{"formula": "LaTlSeTe", "sg": "#187", "xc": "DFT (r2SCAN)", "θ_D^el [K]": 160.9}
{"formula": "Pb4SnSe2Te3", "sg": "Imm2", "case": "+3% biaxial strain in the (010) plane", "xc": "DFT (r2SCAN)", "harmonic mean of the directional hole effective masses [m_e]": 0.175, "total energy per atom referenced to zero strain [meV/atom]": 12.36, "average in-plane stress (σ_xx + σ_yy)/2 (tensile > 0) [GPa]": 1.948}
{"formula": "BaSc2HfO6", "sg": "#123", "xc": "DFT (r2SCAN)", "formation energy [eV per atom]": -3.16}
{"formula": "SmMn2Ge2", "sg": "#139", "lab value": "saturation moment per atom = 0.82 μB (ThCr2Si2-type body-centred tetragonal, single crystal, SQUID magnetometry)", "xc": "HISS", "net spin moment [Bohr magnetons per atom]": 2.60}